DFT-r2SCAN run on ZrNb5C6 in C2/m finished: highest zone-centre line's slope with pressure = 2.79 cm⁻¹ per GPa, highest zone-centre line's Grüneisen parameter = 1.24, highest Raman-active line's slope with pressure = 2.79 cm⁻¹ per GPa, least Grüneisen parameter of a zone-centre line above 50 cm⁻¹ = 1.24, bulk modulus under hydrostatic pressure = 297 GPa, highest vibration at Γ, without the longitudinal shift = 666 cm⁻¹
DFT-r2SCAN run on Pt2Te in P63/mmc finished: highest zone-centre line's slope with pressure = 2.65 cm⁻¹ per GPa, highest zone-centre line's Grüneisen parameter = 2.60, highest Raman-active line's slope with pressure = 2.65 cm⁻¹ per GPa, least Grüneisen parameter of a zone-centre line above 50 cm⁻¹ = 2.00, bulk modulus under hydrostatic pressure = 162 GPa, highest vibration at Γ, without the longitudinal shift = 165 cm⁻¹
DFT-r2SCAN run on triclinic CuWO₄ finished: highest zone-centre line's slope with pressure = 1.59 cm⁻¹ per GPa, highest zone-centre line's Grüneisen parameter = 0.15, highest Raman-active line's slope with pressure = 1.59 cm⁻¹ per GPa, bulk modulus under hydrostatic pressure = 87 GPa, highest vibration at Γ, without the longitudinal shift = 895 cm⁻¹ [measured: highest zone-centre phonon = 906 cm⁻¹ (single crystal, Raman scattering)]